Simulation summary

At the r²SCAN+rVV10 level, NaSi3As3 (Cmc21) shows a magnetic moment of 0.00 μB per atom. At the PBEsol level, Ag4CdSn (#38) shows an E_f of -0.05 eV atom⁻¹. According to HSE06, RbPrS2 (R-3m) (remark: 4f levels left out) has a calculated direct band gap of 3.57 eV. At the r2SCAN level, a (311) slab of Be7GeN6 (#21) shows a surface energy of 1.40 J m⁻². According to r2SCAN, HfTi3 (P63/mmc) has a magnetic moment of 0.00 μB per atom. According to r²SCAN+rVV10, Cd2AuGaTe4 (#121) has a mean atomic volume of 32.0 Å³ per atom. At the Meep, on r²SCAN level, Y3Zn2Al2Ge4As (#160) (gap: HSE06) shows a best focus (BF) difference between two pitches on the photomask of 13.1 nm and a dense-line contrast of the mask of 91.6 %. At the r2SCAN level, Sr3In4Ga2As6 (#15) shows a mass per unit volume of 5.35 g/cm³, an energy above the lowest-energy combination of other phases of 12 meV atom⁻¹, a cohesive energy of 3.31 eV atom⁻¹ and a DOS at E_F of 0.00 per eV per atom. At the r2SCAN level, Bi2W2O9 (#60) shows a calculated band gap E_g of 2.82 eV. In the lab, Bi2W2O9 (aurivillius-like) shows a band gap of 3.0 eV. According to r2SCAN, MgAl2GeN4 (#121) has an E_f of -1.15 eV atom⁻¹. At the HSE06 level, GaSn2Br5 (#140) shows a calculated band gap E_g of 2.93 eV. According to r²SCAN+rVV10, AgMg2AlTe4 (I-4) has a magnetic moment of 0.00 μB per atom. According to r²SCAN+rVV10, a (0001) slab of Hf2N (#166) has a surface energy of 2.28 J m⁻². At the r2SCAN level, Zr4AlN2 (#63) shows an E_f of -1.29 eV atom⁻¹. At the r2SCAN level, Sr2AgInP2H2 (P-4m2) shows an integrated intensity of the strongest infrared band of 5509 km/mol per formula unit, a volume-normalized sum of all IR mode intensities of 82.53 km/mol per Å³, a fraction of the total IR intensity in the strongest line of 43 % and a highest Γ-point phonon frequency without LO–TO splitting of 899 cm^-1. According to PBEsol, YMg5Rh (#63) has a mass per unit volume of 3.47 g/cm³, an energy above the lowest-energy combination of other phases of -3 meV atom⁻¹ and a DOS at E_F of 0.44 per eV per atom. At the r2SCAN level, Ba(BrO3)2 (#15) shows a magnetic moment of 0.00 μB per atom. According to r²SCAN+rVV10, a (031) slab of GeAs2S (#31) (remark: may be polar) has a surface energy of 0.50 J m⁻². According to r2SCAN, LaBiO4 (C2/c) has a magnetic moment of 0.00 μB per atom. According to HSE06, In2WO4 (P-3m1) has a calculated band gap E_g of 3.09 eV. According to r²SCAN+rVV10, a (001) slab of NOF3 (#62) has a surface energy of 0.08 J m⁻². At the r²SCAN+rVV10 level, Sb2SeS2 (#62) shows a magnetic moment of 0.00 μB per atom. At the r²SCAN+U level, CrNbO4 (#12) shows a calculated direct band gap of 2.49 eV and a calculated energy gap including spin-orbit interaction of 2.49 eV. In the lab, CrNbO4 (alloy, P42/mnm) shows a band gap of 2.39 eV (UV-vis diffuse reflectance). According to r2SCAN, WMo2Tc3Al (#123) has an E_f of -0.19 eV atom⁻¹. At the r2SCAN level, Cd2Si2AsP3 (C2) shows a mass per unit volume of 4.26 g/cm³, an energy above the lowest-energy combination of other phases of 3 meV atom⁻¹ and a cohesive energy of 3.33 eV atom⁻¹. According to the Bethe-Salpeter equation (on r²SCAN's bands), KAuS (C2/m) has a lowest singlet exciton binding energy from the Bethe–Salpeter equation of 0.715 eV, a singlet–triplet energy gap ΔE_ST of 42.4 meV and an energy spacing from the lowest singlet exciton (S_1) to the first nondark one of 715 meV. According to r2SCAN, Pb2GaSbSe5 (Pnma) has an E_f of -0.56 eV atom⁻¹. At the Boltzmann equation in r²SCAN+rVV10 level, NiPtS2Br2 (#166) (remark: without scattering by spins) shows a κ_lat anisotropy (most conductive over least conductive direction) at T = 300 K in r2SCAN with a dispersion correction of 50.2, a lowest directional κ_L at 300 K (r2SCAN, phonon BTE) of 0.82 W m-1 K-1 and a r2SCAN BTE lattice thermal conductivity at 300 K, averaged over x, y and z of 27.72 W m-1 K-1. According to r²SCAN+rVV10, Ca3YCoHf6Ti5O28 (#1) has a mass per unit volume of 6.65 g/cm³, an energy above the lowest-energy combination of other phases of 29 meV atom⁻¹ and a cohesive energy of 7.17 eV atom⁻¹. At the r2SCAN level, Y3O4Br (Cmcm) shows a compression modulus of 120 GPa. At the r2SCAN level, CuAu-ordered CuGaS2 (P-4m2) shows a compression modulus of 87 GPa. In the lab, CuGaS2 (chalcopyrite, I-42d) shows a bulk modulus of 96 GPa. According to DD-r²SCANH, Sc2O3 (#60) has a DD-r²SCANH direct–fundamental gap difference E_g,dir − E_g of 0.07 eV.